Calculated properties

LAK predicts that lead hafnium zirconium oxide (Pb₃HfZr₂O₉) (#156) (under biaxial strain of -1.5% in the (0001) plane) has a directionally averaged hole effective mass (harmonic mean) of 0.909 m_e, an E_strain of 6.458 meV per atom and a mean in-plane stress σ∥ (positive = tensile) of -4.382 GPa.
MACE-MPA-0 (machine-learned potential) predicts that the Na-Mg-Sn compound Na₂Mg₅Sn₃ (#139) (under biaxial strain of +0.75% in the (001) plane) has a mean atomic volume of 26.3 A^3/atom.
PBE+U gives K4CoGe2O7 (P-1) an a of 6.274 angstrom, a unit-cell parameter b of 7.029 angstrom and a lattice parameter c of 7.167 angstrom.
PBE gives strontium iron germanide (SrFeGe) (#63) an a of 4.229 angstrom, a unit-cell parameter b of 7.309 angstrom and a lattice parameter c of 18.87 angstrom.
r2SCAN gives L12 Ni₃Fe (under biaxial strain of -3% in the (001) plane) a mean atomic volume of 10.5 A^3/atom. Experiment gives unstrained Ni3Fe (Pm-3m) a volume of 11.14 Å³/atom (diffraction).
r2SCAN predicts that bismuth iron aluminum oxide (Bi₂FeAlO₆) (#146) (under biaxial strain of +3% in the (0001) plane) (remark: not the ground state) has a net magnetization of 0.50 Bohr magnetons per atom.
PET-OMat-S (machine-learned potential) predicts that 4H-BaMnO₃ (under biaxial strain of +3% in the (112̄0) plane) (remark: not the ground state) has a mean atomic volume of 14.0 A^3/atom. As measured, unstrained BaMnO3 (R-3m) has a volume of 12.93 Å³/atom (diffraction).
PBE gives magnesium scandium yttrium oxide (MgScYO₄) (#39) (at p = 12 GPa) a mean atomic volume of 11.1 A^3/atom.
PET-OMat-S+D3(BJ) (machine-learned potential) gives ordered AsSbS₁.₅Te₁.₅ (#8) a mean atomic volume of 25.5 A^3/atom.
PBEsol+U gives CSiO4 (F-43m) a mean atomic volume of 13.4 A^3/atom.
EAM (force field) gives the Ni-Mo compound NiMo (#221) a mean atomic volume of 13.7 A^3/atom.
PBEsol predicts that ordered Sn₀.₂₅Si₀.₂₅Ge₀.₅ (#156) (P3m1 chemical order, 25% hetero-pairs) has a mean atomic volume of 24.9 A^3/atom.
PBE predicts that ordered Zn₀.₅Hg₀.₅Se₀.₅Te₀.₅ (#25) (under biaxial strain of +3% in the (001) plane) has a longest Te–neighbour distance in the first coordination sphere of 2.849 angstrom and an εzz (z normal to the (001) plane) of -3.808 %.
r2SCAN+D3(BJ) gives tantalum molybdenum carbide (TaMoC₂) (#123) (under uniaxial strain of -2% in the [110] direction) a mean atomic volume of 10.5 A^3/atom.
PBE gives ordered In₀.₇₅Ga₀.₂₅Te (#97) (under biaxial strain of +1.5% in the (001) plane) an E_strain of 1.289 meV per atom and a mean in-plane stress σ∥ (positive = tensile) of 0.562 GPa.
GLLB-SC predicts that gallium aluminum oxide (GaAlO₃) (#161) has a directionally averaged hole effective mass (harmonic mean) of 1.789 m_e.